Simulation summary

[HSE06@PBE] rhombohedral BaHgO2 in R-3m, rhombohedral, (11-20) slab, 4.2-Å-thick slab: electron affinity (EA) = 1.68 eV
[PBEsol] orthorhombic NiAl3 in Pnma, orthorhombic (remark: doubtful: it includes the strain energy of another functional's geometry): formation energy per atom = -0.42 eV atom⁻¹ [experiment: formation enthalpy -150.7 kJ/mol (ε)]
[PBEsol] orthorhombic CdZnO2 in Pmn21, orthorhombic, (010) slab, 12.2-Å-thick slab: surface formation energy = 2.14 J m⁻²
[r2SCAN] rock-salt NaBr in Fm-3m, (001) surface, 5.9 Å film: electron affinity (EA) = 1.61 eV [experiment: NaBr (Fm-3m): electron affinity 0.4 eV (experimental parameter quoted from the review by Poole et al.)]
[PBE] trigonal AuPdSn2 in P-3m1, trigonal, (11-20) slab, 8.5-Å-thick slab: vacuum work function = 4.41 eV
[PBE] orthorhombic MoGe2, (100) slab, 9.5-Å-thick slab (remark: doubtful: it includes the strain energy of another functional's geometry): surface formation energy = 1.74 J m⁻²
[r2SCAN+D3(BJ)] orthorhombic NbMoW2Se8 in Pmm2, orthorhombic: formation energy per atom = -0.74 eV atom⁻¹
[PBEsol] monoclinic ThTe2I2 in C2/m, monoclinic, two-dimensional structure, thickness of 2 layers: theoretical band gap Eg = 1.09 eV
[optB88-vdW] beta-V2O5 in P21/m, monoclinic (remark: doubtful): electron band mass = 1.04 m_0
[r2SCAN] NiAs-type PtBi, (11-20) slab, 6.5-Å-thick slab (remark: doubtful: it includes the strain energy of another functional's geometry): surface formation energy = 0.73 J m⁻²
[PBE] PtPdTe4 in P21/c, (001) surface, 6.6 Å film (remark: doubtful: it includes the strain energy of another functional's geometry): surface formation energy = 0.08 J m⁻²
[r2SCAN] vacancy-ordered double perovskite Rb2TeBr6 in Fm-3m, cubic: theoretical maximum bandgap in the neighbourhood of the Fermi energy = 2.143 eV, theoretical energy separation between the highest filled and lowest empty states = 2.143 eV [experiment: optical gap 2.0 eV (300 K, diffuse reflectance)]